DFT results

## zinc-blende GaSb (F-43m)
PBEsol results
empirically predicted hardness H_V: 4.682 GPa
polycrystalline longitudinal sound velocity: 4.079 km s⁻¹
isotropic aggregate V_S: 2.357 km s⁻¹
elastic Debye temperature θ_D: 255.1 K
experiment: Knoop hardness 4.5 GPa, longitudinal speed of sound 4.3 km/s, transverse speed of sound 2.52 km/s, Debye temperature 265 K

## B4P3N (Cm, monoclinic)
GFN1-xTB (tight binding) results
empirically predicted hardness H_V: 20.89 GPa
polycrystalline longitudinal sound velocity: 11.15 km s⁻¹
isotropic aggregate V_S: 6.805 km s⁻¹
elastic Debye temperature θ_D: 1024 K